DFT results

Crystal & Symmetry & Case & Functional & Remark & Result & experimental value \\
\hline
CdZnTe$_2$ & Pna2$_1$ & -3.6% strain along the [001] axis, no transverse cell relaxation & HSE06 hybrid DFT & - & computed energy gap 2.0 eV & - \\
Fe$_2$Co$_2$Pd$_3$ & R3m & - & EAM (force field) & - & bulk modulus 172 GPa & - \\
Ba2Hg4Si3GeO14 & Pm & - & DFT-LDA & - & hole effective mass (harmonic mean over directions) 2.433 m_e & - \\
Mg3HgSSe3 & Pm & - & M06-HF & - & photon energy at which the absorption coefficient reaches 10 μm⁻¹ 7.113 eV; spectral reflectance at 589 nm 8.874 %; real refractive index (589 nm) 1.849; extinction coefficient k at 589 nm 0.000; real refractive index (193 nm) 2.177; extinction coefficient k at 193 nm 0.000 & - \\
Rb2SeCl4Br2 & I4/mmm & - & PET-OMat-S+D3(BJ) (machine-learned potential) & - & bulk modulus 14 GPa & - \\
Li$_4$CoSn$_2$S$_7$ & C2 & - & rSCAN & doubtful: it includes the strain energy of another functional's geometry & E$_f$ -1.0 eV/atom & - \\
barium chromate(VI) & I4$_1$/a & at a pressure of 2.5 GPa & mTASK & - & hole effective mass (harmonic mean over directions) 2.410 m_e & - \\
C$_7$H$_5$Br$_2$NO$_2$ & P-1 & uniaxial strain ∥ [010]: +1% & r2SCAN+D3(BJ) & - & V/N 12 Å^3/atom & unstrained C7H5Br2NO2 (P-1): volume 12.35 Å³/atom (293 K, diffraction) \\
PtTaNbTe6 & Cm & +3% biaxial strain in the (001) plane & rVV10 & - & V/N 30 Å^3/atom & - \\
Cd$_3$Hg$_3$S$_2$Te$_4$ & P3m1 & - & PET-OMat-S (machine-learned potential) & - & second-order elastic constant C$_{44}$ 11.64 GPa; polycrystalline Poisson's ratio ν (Hill average) 0.345; speed of sound (longitudinal, polycrystalline) 2.951 km/s; polycrystalline transverse sound velocity 1.437 km/s; Debye temperature from elastic constants 149.6 K & - \\
AuBSe$_2$ & I-42d & - & HSE06 hybrid DFT & - & photon energy at which the absorption coefficient reaches 10 μm⁻¹ 2.778 eV; spectral reflectance at 589 nm 29.28 %; real refractive index (589 nm) 3.356; extinction coefficient k at 589 nm 0.092; real refractive index (193 nm) 2.006; extinction coefficient k at 193 nm 1.644 & - \\
Pd3Ni3Ag2AuSn6 & R3 & -1% biaxial strain in the (10-10) plane & r2SCAN meta-GGA & - & V/N 18 Å^3/atom & - \\